Simulation summary

With GGA-PBEsol, we obtain for a (110) film of BaZn (about 11 Å thick, with Zr for the outermost Ba) a density of states within about 0.2 eV of the Fermi level of 1.159 states/eV per atom.
Calculations on the (001) surface of orthorhombic GeTi₃ (space group Cmcm) (film thickness 9.1 Å) with GGA-PBEsol yield a work function of 4.28 eV.
Calculations on the (311) surface of cubic Ag (space group Fm3̄m) (film thickness 12.2 Å) with r²SCAN+SOC yield a density of states within about 0.2 eV of the Fermi level of 0.256 states/eV per atom.
Calculations on the (100) surface of tetragonal BaGeIr (space group P4/nmm) (film thickness 8.4 Å) with r²SCAN yield a work function of 2.66 eV.
With LDA, we obtain for a (001) film of CaIn2Ir4Sn4 (about 14 Å thick (on the ordered crystal's own axes), with Ge for the outermost Sn) a work function of 5.04 eV.
With HSE, we obtain for orthorhombic ordered Rb₀.₅Li₀.₅Br (space group Immm) a volume of 32.1 Å³/atom. In experiments on Rb0.5Li0.5Br (Cmcm), the volume is 31.56 Å³/atom (diffraction).
Calculations on a neutral Au interstitial in Zr4AuGa (space group P4/mcc) (24-atom cell, from the pure elements) with HSE (remark: doubtful: it includes the strain energy of another functional's geometry) yield a formation energy of 1.88 eV.
With HISS, we obtain for Ag replacing Ir (Ag_Ir) in orthorhombic CaIrPtSi₂ (space group Cmme) (1/6 substitution) a density of states within about 0.4 eV of the Fermi level of 0.270 states/eV per atom.
Calculations on a neutral Co vacancy in YMnCo4 (space group F-43m) (24-atom cell, from the pure elements) with GGA-PBEsol yield a formation energy of 1.57 eV.
Calculations on a neutral Ta vacancy (site 2 of 3) in TaMoC2 (space group P-6) (36-atom cell, from the pure elements) with GGA-PBEsol yield a formation energy of 7.61 eV.
Calculations on the (101̄0) surface of hexagonal TaTi₂Zn₆ (space group P6/mmm) (film thickness 18.9 Å) with optPBE-vdW yield a density of states within about 0.2 eV of the Fermi level of 0.926 states/eV per atom.
With PET-OMAD-S (machine-learned potential), we obtain for neutral antisite vanadium on the Al sublattice in rhombohedral AlV₃Zr₂ (space group R3̄m) (pure-element reservoirs, 24-atom supercell) a formation energy of 0.96 eV.